First-principles data

| Crystal | Symmetry | System | Functional | Remark | Result | observed |
|---|---|---|---|---|---|---|
| orthorhombic RuB₂ (100) surface | - | 10.0 Å slab | r2SCAN | - | near-Fermi-level density of states (DOS, window half-width ≈ 0.2 eV) 0.266 states/eV per atom | - |
| tetragonal GaSb | I4̄m2, No. 119 | - | PBEsol+D3(BJ) | - | near-Fermi-level density of states (DOS, window half-width ≈ 0.2 eV) 0.393 states/eV per atom; mean carrier speed at the Fermi energy 11.91 10⁵ m/s | - |
| HfMoN2 | P-6m2 | (11-20) surface, 5.4 Å film | PBEsol | - | near-Fermi-level density of states (DOS, window half-width ≈ 0.2 eV) 0.237 states/eV per atom | - |
| Ir (111) surface | - | 6.7 Å slab | PBE | - | near-Fermi-level density of states (DOS, window half-width ≈ 0.2 eV) 1.349 states/eV per atom | - |
| fluorite-type NiSi₂ (111) surface | - | 9.4 Å slab | PBE | - | near-Fermi-level density of states (DOS, window half-width ≈ 0.2 eV) 0.366 states/eV per atom | - |
| froodite (Bi₂Pd) | - | - | r2SCAN | - | near-Fermi-level density of states (DOS, window half-width ≈ 0.2 eV) 0.345 states/eV per atom | - |
| bcc Fe | Im3̄m, No. 229 | - | AM05 | - | near-Fermi-level density of states (DOS, window half-width ≈ 0.2 eV) 0.938 states/eV per atom; mean carrier speed at the Fermi energy 4.048 10⁵ m/s; spin polarisation near the Fermi level 47.29 %; maximum local spin moment 2.182 μ_B | ordered moment 2.2 μB (for Fe, by neutron scattering) |
| hexagonal TaGe₂ (0001) surface | P6₂22, No. 180 | 4.5 Å slab | PBEsol | - | near-Fermi-level density of states (DOS, window half-width ≈ 0.2 eV) 0.646 states/eV per atom | - |
| IrCoCdSi | P4mm | (110) surface, 6.0 Å film | PBEsol | - | near-Fermi-level density of states (DOS, window half-width ≈ 0.2 eV) 0.890 states/eV per atom; spin polarisation near the Fermi level -29.55 %; maximum local spin moment 0.685 μ_B | - |
| NiSi | - | (001) film, about 8 Å thick, with Pt for the outermost Ni | PBEsol | - | near-Fermi-level density of states (DOS, window half-width ≈ 0.2 eV) 0.372 states/eV per atom | - |
| HgIn2 | - | (100) film, about 9 Å thick, with Au for the outermost Hg | PBEsol | doubtful | near-Fermi-level density of states (DOS, window half-width ≈ 0.2 eV) 0.481 states/eV per atom | - |
| monoclinic CuAl₅ (001) surface | P2/m, No. 10 | 20.0 Å slab | PBEsol | - | near-Fermi-level density of states (DOS, window half-width ≈ 0.2 eV) 0.373 states/eV per atom | - |
| r-TiAl₂ (001) surface | - | 6.0 Å slab | revPBE | - | near-Fermi-level density of states (DOS, window half-width ≈ 0.2 eV) 0.409 states/eV per atom | - |
| hexagonal W₂MoN₃ (101̄0) surface | P6̄2m, No. 189 | 12.9 Å slab | PBE | doubtful | near-Fermi-level density of states (DOS, window half-width ≈ 0.2 eV) 0.601 states/eV per atom | - |
| AlCu | - | (110) film, about 8 Å thick | PBEsol | doubtful | near-Fermi-level density of states (DOS, window half-width ≈ 0.2 eV) 0.413 states/eV per atom | - |
| tetragonal CaMnSi (100) surface | P4/nmm, No. 129 | 3.9 Å slab | LDA | - | near-Fermi-level density of states (DOS, window half-width ≈ 0.2 eV) 0.928 states/eV per atom; spin polarisation near the Fermi level -21.69 %; maximum local spin moment 3.521 μ_B | - |
| monoclinic NiCu | C2/m, No. 12 | - | r2SCAN+rVV10 | doubtful | near-Fermi-level density of states (DOS, window half-width ≈ 0.2 eV) 0.990 states/eV per atom | - |
| Ru2ZnSi | P4/mmm | (110) surface, 6.2 Å film | WC | - | near-Fermi-level density of states (DOS, window half-width ≈ 0.2 eV) 1.043 states/eV per atom | - |
| trigonal AuAg₂ (101̄1) surface | P3̄m1, No. 164 | 4.8 Å slab | PBEsol | - | near-Fermi-level density of states (DOS, window half-width ≈ 0.2 eV) 0.296 states/eV per atom | - |
| trigonal Fe₂Si (101̄0) surface | P3̄m1, No. 164 | 10.2 Å slab | PBE | - | near-Fermi-level density of states (DOS, window half-width ≈ 0.2 eV) 0.694 states/eV per atom; spin polarisation near the Fermi level -0.94 %; maximum local spin moment 2.531 μ_B | - |
| orthorhombic IrCo₂ (100) surface | Immm, No. 71 | 5.1 Å slab | PW91 | doubtful | near-Fermi-level density of states (DOS, window half-width ≈ 0.2 eV) 2.371 states/eV per atom | - |
| ZnPt | - | (001) film, approx. thickness 7 Å, Hg instead of the outermost Pt | PBEsol | doubtful | near-Fermi-level density of states (DOS, window half-width ≈ 0.2 eV) 0.458 states/eV per atom | - |
| Pd | - | (001) film, about 14 Å thick, with Rh for the outermost Pd | PBEsol | - | near-Fermi-level density of states (DOS, window half-width ≈ 0.2 eV) 2.212 states/eV per atom | - |
| orthorhombic WRuO₄ | Cmmm, No. 65 | - | AM05 | - | near-Fermi-level density of states (DOS, window half-width ≈ 0.2 eV) 0.495 states/eV per atom | - |